Calculated properties

DFT (PBEsol) gives IrLaSbO₆(112̄0) surface [#149] (5.3 Å film) an electron affinity of 5.34 eV.

MGGAC predicts that a 2D sheet of AgHS [#39] (1 layer) has an electron affinity of 3.52 eV.

rev-vdW-DF2 gives BeLiAs(112̄0) surface [#186] (5.8 Å film) an electron affinity of 4.11 eV.

N12-SX gives BeNaP(100) surface [#129] (9.4 Å film) an electron affinity of 1.95 eV.

DFT (PBEsol) predicts that a slab model of the (010) surface of Cs₂Se (about 10 Å thick, with K for the outermost Cs) has an electron affinity of 1.48 eV.

rVV10 gives a sheet of Zr2TiS3Se3 [Cm] (2 layers) an electron affinity of 5.60 eV.

Experiment gives InSe (layered, R3m) an electron affinity of 4.45 eV (few layers). SCAN predicts that a 2D sheet of epsilon-InSe (1 layer) has an electron affinity of 4.28 eV.

HSE06 hybrid DFT gives AgRbO₂(100) surface [#63] (7.0 Å film) an electron affinity of 2.81 eV.